First-principles data

Within r²SCAN, tetragonal Mn2NiIn3 (space group P4/mmm) is found to have a computed band gap of 0.00 eV.
monoclinic Ca2ZnNSb (space group P21/m) (+1% biaxial (100) strain at constant perpendicular cell length) was studied in optB88-vdW, where its computed band gap equals 0.36 eV.
Within r²SCAN, rhombohedral GdYAs2 (space group R-3m) is found to have a computed band gap of 0.00 eV.
Within M06-SX, trigonal Ga5Al3Te3Se5 (space group P3m1) (pressure: 0.5 GPa) is found to have a computed band gap of 1.18 eV.
Within r²SCAN, cubic Cs2KVBr6 (space group Fm-3m) (spin-unpolarized) is found to have a lattice constant a of 11.27 Å, a density of 3.875 g/cm³ and a mean distance to the nearest neighbour of 2.880 Å.
orthorhombic W2Ru3IrCo2 (space group Pmm2) was studied in LDA, where its density of states within about 0.2 eV of the Fermi level equals 0.762 states/eV per atom.
Within r²SCAN+D3(BJ), TiSe2 (space group R-3m) is found to have a mean Fermi velocity of 3.548 10⁵ m/s.
tetradymite Bi2Te2S was studied in rev-vdW-DF2, where its volume equals 31.6 Å³/atom. Experimentally, it has a volume of 32.29 Å³/atom (diffraction).